Crystal; Space group; expt.; Method; Remark; E_f [eV per atom]
Cr3Co; Pm-3n; -; LDA; doubtful: it includes the strain energy of another functional's geometry; 0.04
Co5Si6; Immm; -; PBEsol; -; -0.52
AlMg2; C2/c; -; revTPSS; -; 0.04
ordered GaAs0.875Sb0.125; I-42m; -; PBEsol; -; -0.28
AlNi3Mn2S8; R-3m; -; PET-OMat-S (machine-learned potential); -; -0.52
AgAlSe2 (silver aluminium selenide); Pna21; -; r²SCAN+rVV10; doubtful: it includes the strain energy of another functional's geometry; -0.71
V6N; P-31m; -; OFR2; doubtful: it includes the strain energy of another functional's geometry; -0.34
AlPO4 (aluminium phosphate); Cmcm; AlPO4 (phase not stated): formation enthalpy -1733.8 kJ/mol (single crystal, 298 K); MS1; -; -2.71
Al4PtRh3; Pmmm; -; r²SCAN; -; -1.12
Rh3W; Pm-3m; -; HSE06; -; -0.31
Sn2TiIn3N2; P3m1; -; vdW-DF3-opt2; -; -0.19
Pd5TaSi; P4/mmm; -; optB88-vdW; -; -0.47
CoVSrP2; I-4m2; -; r²SCAN; doubtful; -0.92
ordered Al0.8Ga0.2N; I-4m2; -; vdW-DF-C09; doubtful: it includes the strain energy of another functional's geometry; -1.52
KCO2H; Cmcm; formation enthalpy -679.7 kJ/mol (298.15 K, critically evaluated thermochemical data); vdW-DF-cx; -; -1.45
Mg5RhAg; P4/mmm; -; HSE06; -; -0.25
VAl3O7; R3m; -; HSE06; -; -2.91
Al2In2PAs3; Cmmm; -; r²SCAN; -; -0.14
SnTaHfSe6; Cm; -; MS2; doubtful: it includes the strain energy of another functional's geometry; -0.82
Zn4PbSe5; I4/mmm; -; PBEsol; -; -0.35
Y8Se3; R-3m; -; rev-vdW-DF2; -; -0.94
CuW9; Cmmm; -; PET-OMat-S (machine-learned potential); -; 0.09
KHBr2; I4/mcm; -; MACE-MPA-0 (machine-learned potential); -; -1.17
AuPt6Fe; P4/mmm; -; r²SCAN-L; doubtful: it includes the strain energy of another functional's geometry; -0.07
SrSiOSe2; P212121; -; SevenNet-0 (machine-learned potential); -; -1.80
Ti3Co3IrAl; C2221; -; r²SCAN; -; -0.67
Nb4Ti; C2/m; -; HSE06; -; 0.02
Zn12ScHfY2; P-6m2; -; PBEsol; -; -0.28
GaInSSe; P3m1; -; LDA; -; -0.56
Sc3PSe2; C2/c; -; r²SCAN; -; -1.85
As4Se2S3; C2/c; -; rev-vdW-DF2; -; -0.08
Ru4Zr2HfGe2Si2; Immm; -; BLYP; doubtful: it includes the strain energy of another functional's geometry; -0.54